Computed values

At the PBE level, VNbSe₄ in P6̄m2 shows a D(E) averaged from about 0.4 eV below to about 0.4 eV above EF of 0.574 states/eV per atom, a spin polarization ratio near the Fermi energy of -13.45 % and a maximum local spin moment of 1.133 μ_B. At the PBEsol level, TaC in I4/mmm shows a D(E) averaged from about 0.4 eV below to about 0.4 eV above EF of 0.311 states/eV per atom, a ħω_p (directional average) of 8.286 eV, an ab-plane unscreened plasma frequency of 8.298 eV, a c-axis Drude plasma frequency of 8.262 eV, a direction-averaged ρλ of 6.963 10⁻¹⁶ Ω m² and a bulk resistivity × MFP, basal plane of 6.939 10⁻¹⁶ Ω m². When TaC (Fm-3m) is measured, the plasma energy is 7.9 eV (fit to optical phase data). At the SCAN level, a neutral hydrogen interstitial defect in epsilon-Fe2N-type tungsten semicarbide (supercell size: 27 atoms) shows a D(E) averaged from about 0.4 eV below to about 0.4 eV above EF of 0.516 states/eV per atom. According to r2SCAN+rVV10, a neutral titanium vacancy (3-fold site) in Ti₂OSSe in P6̄m2 (supercell size: 30 atoms) has a D(E) averaged from about 0.4 eV below to about 0.4 eV above EF of 0.455 states/eV per atom.